When unstrained TeZn (F-43m) is measured, the volume is 28.22 Å³/atom (diffraction). LDA gives TeZn (#181) (under biaxial strain of +2.4% in the (11-20) plane) a volume of 25.0 Å³ per atom.
r2SCAN gives CuTi5 (#65) a density of states within about 0.2 eV of the Fermi level of 1.405 states/eV per atom.
r2SCAN predicts that Si3C (R3m) (at 10 GPa) has a mean distance to the nearest neighbour of 1.978 Å, a shortest distance from Si to its first shell of neighbours of 1.875 Å and a longest distance from Si to its first shell of neighbours of 2.293 Å.
PBEsol+DMFT predicts that AuPd2Pt (#123) has a largest lasting moment of a d shell in the paramagnet of 0.085 μB, a largest instantaneous moment of a d shell of 0.719 μB and a mass enhancement of the quasiparticles of 1.081.
SevenNet-0 (machine-learned potential) predicts that CdCu2S2Se2V (#42) (using the Cu2CdSnS2Se2 cell parameters) (remark: without LO-TO splitting) has a highest zone-center phonon of 320 cm⁻¹.
PBEsol predicts that La3LuO6 (#156) has a computed band gap of 3.77 eV.
r2SCAN gives Sr2Fe3O5 (Cmmm) (on the lattice of Sr2Cu3O5) a lowest optical phonon at the zone centre (negative if imaginary) of 48.85 cm⁻¹.
HSE06 predicts that VHfTaC3 (Imm2) has a density of states within about 0.2 eV of the Fermi level of 0.296 states/eV per atom.
PBEsol gives MgZnO2 (P-4m2) a shear modulus (Hill average) of 42.30 GPa, a Young's modulus (Hill average) of 114.7 GPa, a highest zone-centre vibration of the computed cell of 536.5 cm⁻¹, an energy of mixing from ZnO and MgO in the F-43m structure of -13.90 meV/atom, a Poisson's ratio (Hill average) of 0.356 and a longitudinal speed of sound in a polycrystal of 6.657 km/s.
LDA gives Mg2SSe2Zn (#44) (remark: doubtful: it includes the strain energy of another functional's geometry) a formation energy of -1.10 eV per atom.
evGW@r2SCAN gives Br6CdSi (#148) a computed band gap of 3.30 eV.
PET-MAD-S 1.6 (machine-learned potential) gives HfPt4Sb4Ti2 (#121) a volume of 22.3 Å³ per atom.
HSE06 gives AuCoCu (#156) (under biaxial strain of +3% in the (11-20) plane) a lowest optical phonon at the zone centre (negative if imaginary) of -26.80 cm⁻¹.
PBEsol gives D022 Al3V (#139) (applied [100]–[001] shear of +6.75%) a lowest optical phonon at the zone centre (negative if imaginary) of 214.2 cm⁻¹.
r2SCAN gives CaHf2O7Zr (#5) (remark: doubtful) a hole mass (harmonic mean over directions) of 2.419 m_e.
PBEsol predicts that BaFeO6Ru (#149) (remark: doubtful) has a formation energy of -1.61 eV per atom.